Calculations on Cu2IrNb [No. 123] with DFT (PBEsol) (remark: without LO-TO splitting) yield an ω_max(Γ) of 241 cm-1.
Calculations on hcp Hf [P63/mmc] with revPBE (remark: without LO-TO splitting) yield an ω_max(Γ) of 102 cm-1.
Measurements on OZn (P63mc) find a highest zone-centre phonon of 552 cm⁻¹ (the silent B1 mode, at 10 K, by inelastic neutron scattering, on a single crystal). Calculations on wurtzite OZn (uniaxial [0001] strain of -2%) with DFT (PBEsol) (remark: without LO-TO splitting) yield an ω_max(Γ) of 532 cm-1.
In the lab, Sn (diamond cubic (alpha-Sn), Fd-3m) shows a highest zone-centre phonon of 198 cm⁻¹ (film, 300 K, Raman spectroscopy). With DFT (PBEsol), we obtain for alpha-Sn [No. 227] (+1% (001) biaxial strain) (remark: without LO-TO splitting) an ω_max(Γ) of 181 cm-1.
Calculations on InBP2 [P3m1] with DFT (PBEsol) (remark: without LO-TO splitting) yield an ω_max(Γ) of 699 cm-1.
With DFT (PBEsol), we obtain for BaAgSF [P4/nmm] (remark: without LO-TO splitting) an ω_max(Γ) of 289 cm-1.
With PET-OMAD-S (machine-learned potential), we obtain for ordered Mg0.5Zn0.5O [No. 166] (uniaxial [1-100] strain of +0.8%) (remark: without LO-TO splitting) an ω_max(Γ) of 532 cm-1.
When SiO2 (P3221) is measured, the highest zone-centre phonon is 1157 cm⁻¹ (1.5 K, infrared reflectivity fit). Calculations on α-quartz SiO2 [P3221] with DFT (PBEsol) (remark: without LO-TO splitting) yield an ω_max(Γ) of 1138 cm-1.
With DFT (PBEsol), we obtain for MgMoN2 [P63/mmc] (-2% biaxial strain in the (0001) plane) (remark: without LO-TO splitting) an ω_max(Γ) of 810 cm-1.
Calculations on TaNbMo2 [P4/mmm] with PET-OMAD-S (machine-learned potential) (remark: without LO-TO splitting) yield an ω_max(Γ) of 244 cm-1.
With MACE-MPA-0 (machine-learned potential), we obtain for O4SiTi [No. 119] (remark: without LO-TO splitting) an ω_max(Γ) of 1008 cm-1.
In the lab, unstrained GeTe (rhombohedral, R3m) shows a highest zone-centre phonon of 122 cm⁻¹ (A1 mode, Raman). With DFT (r2SCAN), we obtain for α-GeTe [R3m] (-2% biaxial strain in the (0001) plane) (remark: without LO-TO splitting) an ω_max(Γ) of 170 cm-1.
Calculations on CsCl-type AuLu (ε_biax = +3% in the (001) plane, all other strains zero) with PBE+D3(BJ) (remark: without LO-TO splitting) yield an ω_max(Γ) of 78 cm-1.
Calculations on half-Heusler MgNiBi [F-43m] with DFT (PBEsol) (remark: without LO-TO splitting) yield an ω_max(Γ) of 231 cm-1.
With PET-MAD-S 1.6 (machine-learned potential), we obtain for BInN2 [No. 115] (remark: without LO-TO splitting) an ω_max(Γ) of 905 cm-1.
When CeO2 (Fm-3m) is measured, the highest zone-centre phonon is 462 cm⁻¹ (cubic fluorite, powder, Raman spectroscopy). With DFT (PBEsol), we obtain for ceria (CeO2) (remark: without LO-TO splitting) an ω_max(Γ) of 435 cm-1.
Calculations on C2Hf2NZr [No. 107] with DFT (PBEsol) (remark: without LO-TO splitting) yield an ω_max(Γ) of 617 cm-1.
With DFT (r2SCAN), we obtain for Be [No. 194] (remark: without LO-TO splitting) an ω_max(Γ) of 706 cm-1.
Calculations on omega-Ti (-0.5% (0001) biaxial strain) with DFT (PBEsol) (remark: without LO-TO splitting) yield an ω_max(Γ) of 225 cm-1.
With DFT (r2SCAN), we obtain for hexagonal close-packed Re (+1.5% (10-10) biaxial strain) (remark: without LO-TO splitting) an ω_max(Γ) of 116 cm-1.
With PET-OMat-S (machine-learned potential), we obtain for TiHfC2 [P4/mmm] (remark: without LO-TO splitting) an ω_max(Γ) of 632 cm-1.
Calculations on CaF2-type NiSi2 (external pressure of 4 GPa) with DFT (r2SCAN) (remark: without LO-TO splitting) yield an ω_max(Γ) of 349 cm-1.
With PET-OMAD-S (machine-learned potential), we obtain for B20 AlPt (external pressure of 2.5 GPa) (remark: without LO-TO splitting) an ω_max(Γ) of 344 cm-1.
With DFT (PBEsol), we obtain for half-Heusler GePtTi (external pressure of 3 GPa) (remark: without LO-TO splitting) an ω_max(Γ) of 256 cm-1.